Hf8CN (space group Fm-3m, #225) was studied in SevenNet-l3i5 (machine-learned potential) (remark: without LO-TO splitting), where its highest phonon wavenumber at q = 0 (without LO–TO splitting) equals 509 cm-1.

Within SevenNet-0 (machine-learned potential), InB4P5 (space group Imm2, #44) is found to have a G_H of 43.12 GPa, an aggregate Young's modulus Y (VRH) of 115.5 GPa, a Voigt-Reuss-Hill Poisson ratio ν_VRH of 0.340, an estimated Vickers hardness (empirical correlation) of 6.511 GPa, a polycrystalline P-wave velocity of 6.876 km s⁻¹ and a v_t (polycrystal) of 3.388 km s⁻¹.

CsBaN3O6 (space group R3, #146) was studied in DFT-HSE06, where its E_form equals -1.00 eV atom⁻¹.

Within PET-OMat-S (machine-learned potential), aluminium telluride (space group Cc, #9) (at 1 GPa) is found to have a mean atomic volume of 31.8 Å³ per atom.

Within DFT-PBEsol, VIr2Rh (space group P4/mmm, #123) (+2% biaxial strain in the (110) plane) is found to have a mean atomic volume of 13.9 Å³ per atom.

LuAgSSe (space group R-3m, #166) was studied in r²SCAN+SOC, where its E_form equals -1.38 eV atom⁻¹.

Within DFT-PBEsol, PdCuZnAl (space group P4mm) is found to have a resistivity ρ at 300 K of 6.9 μΩ-cm.

Sr2PbSiCl2 (space group C2/c, #15) was studied in HISS, where its maximum zone-centre vibrational frequency of the computational cell equals 337.0 cm-1.

Within r²SCAN-L, BeHgCd2S4 (space group R3m, #160) is found to have an orientationally averaged effective hole mass (harmonic average) of 0.395 m_0.

Within MACE-MPA-0 (machine-learned potential), potassium dichloroiodate(I) (space group P6_3/mmc, #194) is found to have an elastic constant C11 of 12.25 GPa, an elastic constant C12 of 6.66 GPa, an elastic constant C13 of 10.29 GPa, an elastic constant C33 of 25.90 GPa and an elastic constant C44 of -0.78 GPa.

Within HSE06+D3, sulfur mononitride (space group P2_1/c, #14) (at 3 GPa) (remark: doubtful: a label or description may not fit the structure that was computed) is found to have a frequency of the lowest Γ-point optical mode (negative values denote imaginary frequencies) of 100.3 cm-1.

Within r²SCAN0, Mg2AgInSe4 (space group I-42m, #121) (at 3 GPa) is found to have a calculated band gap of 3.28 eV.

Na7LiO4 (space group P-43m) was studied in DFT (LDA), where its E_form equals -1.49 eV atom⁻¹.

rock-salt indium(III) arsenide (space group Fm-3m, #225) (-4.5% uniaxial strain along [110], other dimensions held) was studied in HISS (remark: doubtful), where its strain energy E_s equals 20.27 meV/atom.

BiRhBr6 (space group C2, #5) was studied in DFT (LDA) (remark: doubtful: it includes the strain energy of another functional's geometry), where its E_form equals -0.86 eV atom⁻¹.

Ag2Zn2AlGaSe6 (space group P1) was studied in DFT (LDA) (remark: doubtful: it includes the strain energy of another functional's geometry), where its E_form equals -0.50 eV atom⁻¹.

Zn3PI3 (space group Pm, #6) (-2.4% uniaxial strain along [100]) was studied in DFT-r2SCAN, where its static ε_r equals 9.0.

ScIn2 (space group P6/mmm, #191) was studied in DFT-HSE06, where its DOS near E_F (about ±0.2 eV) equals 0.394 states/eV per atom and its ⟨v_F⟩ equals 5.819 10⁵ m/s.

Within DFT-HSE06, tetragonal rutile stannic oxide (+1.5% biaxial strain in the (100) plane, other dimensions held) is found to have a frequency of the lowest Γ-point optical mode (negative values denote imaginary frequencies) of 148.2 cm-1.

Within DFT-r2SCAN, Ir7Ga (space group Fm-3m, #225) is found to have an E_form of -0.08 eV atom⁻¹.

CaMgCd2O4 (space group Cmmm, #65) was studied in MACE-MPA-0 (machine-learned potential), where its bulk modulus equals 121 GPa.

gallium(III) arsenide (space group P4_2/mnm, #136) was studied in SCAN+rVV10, where its mean atomic volume equals 23.8 Å³ per atom. When GaAs (F-43m) is measured, the volume is 22.59 Å³/atom (diffraction).

Within DFT (LDA), Au6InSn (space group P-6m2, #187) is found to have a DOS near E_F (about ±0.2 eV) of 0.336 states/eV per atom.

Ag2Zn3 (space group R-3m) was studied in DFT-PBEsol (remark: without LO-TO splitting), where its highest phonon wavenumber at q = 0 (without LO–TO splitting) equals 173 cm-1.